Computed values

According to r²SCAN, CsCu4S3 (P4/mmm) (remark: doubtful) has a 300 K lattice-scattering resistivity in the basal plane of 71.03 uOhm cm, a c-axis resistivity due to electron-phonon scattering at 300 K of 1138 uOhm cm, an electron-phonon mass enhancement parameter λ of 0.342 and an electronic mean free path at T = 300 K of 2.957 nm.
At the PET-OMat-S (machine-learned potential) level, tellurium (P3121) (+1% uniaxial strain along [0001], other dimensions held) (remark: without LO-TO splitting) shows a top zone-centre optical mode of 134 cm⁻¹. In the lab, unstrained Te (P3221) shows a highest zone-centre phonon of 142 cm⁻¹ (Raman).